First-principles data

Pb substituting for Mg in MgRh2Bi4 in R-3m (1 in 4) was studied in rev-vdW-DF2 (remark: doubtful: it includes the strain energy of another functional's geometry), where its substitution energy equals 0.87 eV.

Within PBEsol+DMFT, PtV2 in Fmmm is found to have a largest lasting moment of a d shell in the paramagnet of 0.349 μB, a largest instantaneous moment of a d shell of 1.933 μB and a mass enhancement of the quasiparticles of 1.363.

Within r2SCAN, a (110) film of Cu4Pd4Mn (about 11 Å thick (on the ordered crystal's own axes), with Ag for the outermost Cu) is found to have a density of states within about 0.2 eV of the Fermi level of 0.366 states/eV per atom, a spin polarisation near the Fermi level of -12.26 % and a largest spin moment on one atom of 4.107 μB.

Within PET-OMat-S (machine-learned potential), LuNiGa2 in Cmcm is found to have a volume of 16.6 Å³/atom.

Within r2SCAN, Ba substituting for Fr (next to 3 Cl and 3 H) in Fr3HCl2 in P-3m1 (1 in 12) is found to have a net spin moment of the cell of 0.999 μB and a largest spin moment on one atom of 0.059 μB.

Within HSE06, a (11-20)-oriented AlGaZn2Zr2 surface in P-6m2 (8.5 Å film) (remark: doubtful: it includes the strain energy of another functional's geometry) is found to have a surface energy of 1.70 J/m2.

PbSnGa2Pt2Ba2Ge2 in C2 was studied in PBEsol, where its density of states within about 0.4 eV of the Fermi level equals 0.368 states/eV per atom, its shear modulus (Hill average) equals 36.21 GPa, its Young's modulus (Hill average) equals 92.95 GPa, its highest zone-centre vibration of the computed cell equals 212.6 cm⁻¹, its energy of mixing from BaPtGaSnGe and BaPtGaPbGe in the Aem2 structure equals 2.314 meV/atom and its Poisson's ratio (Hill average) equals 0.283.

Within PBEsol, aluminum substituting for mercury (AlHg) in InHg2AgTe4 in I-42m (1 in 8) (remark: doubtful) is found to have a substitution energy of -0.15 eV.

Within r²SCAN+rVV10, a neutral Sn vacancy (site 1 of 2) in Sn3Se4 in R-3m (28-atom cell) is found to have a mean outward shift of the defect site's first shell of neighbours of -0.009 Å and a largest shift of a host atom of 0.270 Å.

Fe3CoPd2Ni6 in Pm was studied in EV93, where its density of states within about 0.4 eV of the Fermi level equals 0.756 states/eV per atom, its spin polarisation near the Fermi level equals -59.41 % and its largest spin moment on one atom equals 3.024 μB.

α-divanadium pentoxide was studied in r²SCAN+D3(BJ), where its volume equals 12.4 Å³/atom. In the lab, it shows a volume of 12.80 Å³/atom (292 K, diffraction).

Na substituting for Ba (site 2 of 4) in Ba5CrN5 in C2/m (1 in 20) was studied in PBEsol, where its net spin moment of the cell equals 1 μB and its largest spin moment on one atom equals 0.033 μB.